Calculated properties

crystal	symmetry	system	theory	remark	result	observed
Heusler MnNi2Sb	Fm-3m	(110) surface, 4.2 Å film	GGA-PBEsol	-	density of electronic states g(E) within roughly 0.2 eV on either side of the Fermi level 0.768 states/eV per atom; DOS spin polarization near EF -18.12 %; largest on-site spin moment 3.793 Bohr magnetons	-
zinc-blende BP	F-43m	-	AM05	-	average volume per atom 11.6 Å³/atom	volume = 11.68 Å³/atom (diffraction)
Hf2Si (dihafnium silicide)	I4/mcm	(101)-oriented surface, 8.0 Å thick	PET-OMAD-S (machine-learned potential)	-	surface energy σ 2.17 J m-2	-
Sr2TiRuO6	I4/m	-	GGA-PBEsol	-	lattice parameter along the a axis 5.504 Å; lattice constant c 7.821 Å	-
GaB2As3(100)	Imm2	5.4 Å thick	PBE0@PBE	-	CBM depth below vacuum 4.79 eV	-
HfOS (hafnium oxysulfide)	P2_13	(001)-oriented surface, 8.4 Å thick	LDA	-	CBM depth below vacuum 3.41 eV	-
Pb3GeSi3C5	P3m1	neutral Si vacancy (site 3 of 3), 36-atom cell, from the pure elements	LDA	doubtful: it includes the strain energy of another functional's geometry	E_f 1.65 eV	-
Ga2PAs	R3m	neutral Ga-on-P antisite (site 2 of 2), 32-atom cell, from the pure elements	GGA-PBEsol	-	E_f 2.12 eV	-